DFT results

double perovskite Ba2CdWO6 (space group Fm-3m)
functional: PBEsol
atomic volume: 14.5 Å3/atom

beta-silicon nitride, initial structure: P63
functional: non-SCC DFTB (tight binding)
atomic volume: 10.5 Å3/atom
measured: volume = 10.42 Å³/atom (diffraction)

CsK3F4 (space group Pm-3m)
functional: PBE
atomic volume: 22.4 Å3/atom

rock-salt potassium bromide (space group Fm-3m)
functional: PBE
atomic volume: 37.4 Å3/atom
measured: volume = 35.69 Å³/atom (diffraction)

hexagonal KSnSb (space group P63mc)
functional: LDA
atomic volume: 33.9 Å3/atom
measured: volume = 35.89 Å³/atom (diffraction)

trigonal AlB2N2P (space group P3m1), (0001) plane strained biaxially by -1.5%
functional: PBEsol
atomic volume: 9.3 Å3/atom

rhombohedral Y2LuB6 (space group R-3m)
functional: PBEsol
atomic volume: 11.5 Å3/atom

trigonal TiTaC (space group P3m1)
functional: r²SCAN+SOC
atomic volume: 13.4 Å3/atom

trigonal Rb2Na (space group P-3m1)
functional: MACE-MPA-0 (machine-learned potential)
atomic volume: 70.9 Å3/atom

rock-salt TiN (space group Fm-3m), -0.5% biaxial strain in the (110) plane
functional: PBE
atomic volume: 9.5 Å3/atom
measured: unstrained TiN (Fm-3m): volume = 9.51 Å³/atom (diffraction)

WSi2Ru (space group Fm-3m)
functional: PBE
atomic volume: 13.6 Å3/atom

CsCl-type CuPd
functional: r2SCAN
atomic volume: 13.2 Å3/atom
measured: volume = 13.34 Å³/atom (diffraction)

cubic chromium (Cr) (space group Im-3m), under 2 GPa
functional: r2SCAN
atomic volume: 11.1 Å3/atom
measured: Cr (Im-3m) at ambient pressure: volume = 11.99 Å³/atom (diffraction)

KF (space group Fm-3m), -1% biaxial strain in the (001) plane
functional: PBEsol+D3(BJ)
atomic volume: 17.6 Å3/atom
measured: unstrained KF (Fm-3m): volume = 19.11 Å³/atom (diffraction)

rock-salt hafnium carbide
functional: PBEsol
atomic volume: 12.2 Å3/atom

trigonal HfZr2CN2 (space group P-3m1)
functional: PBEsol
atomic volume: 12.0 Å3/atom